DFT results

At the r2SCANh level, tetragonal Al₃LiP₄Zn (#111) shows a theoretical band gap of 2.17 eV.

At the HSE06 level, trigonal HfLi₂N₂ (#164) shows a theoretical band gap of 2.93 eV.

According to r²SCAN, tetragonal I₂Pd₂S (#141) has a theoretical band gap of 0.70 eV.

At the r2SCAN0 level, tetragonal Ba₂F₆Mg (#139) shows a theoretical band gap of 10.23 eV.

According to r2SCANh, tetragonal S₄SiZn₂ (#111) has a theoretical band gap of 3.64 eV.

According to HSE06, CaO (Pm-3m) has a theoretical band gap of 4.48 eV. In experiments on CaO (NaCl type, Fm-3m), the band gap is 7.0 eV (approximate value).

At the r²SCAN level, rhombohedral N₂SnSr (#166) shows a theoretical band gap of 1.50 eV.

According to r²SCAN, tetragonal Ir₂OsPdTa₄ (#123) has a theoretical band gap of 0.00 eV.

At the r²SCAN level, Na3Co2SiO6 (C2/m) shows a theoretical band gap of 0.64 eV.

According to r²SCAN, tetragonal tin (Sn) (#88) has a theoretical band gap of 0.00 eV. As measured, Sn (α (gray tin), Fd-3m) has a band gap of 0.0 eV (zero-gap).

According to r²SCAN, SrCaRhH5 (Imm2) has a theoretical band gap of 0.86 eV.

According to r²SCAN, rhombohedral BaPb₃ (#166) has a theoretical band gap of 0.00 eV. In the lab, it shows a band gap of 0 eV (a metal, no gap).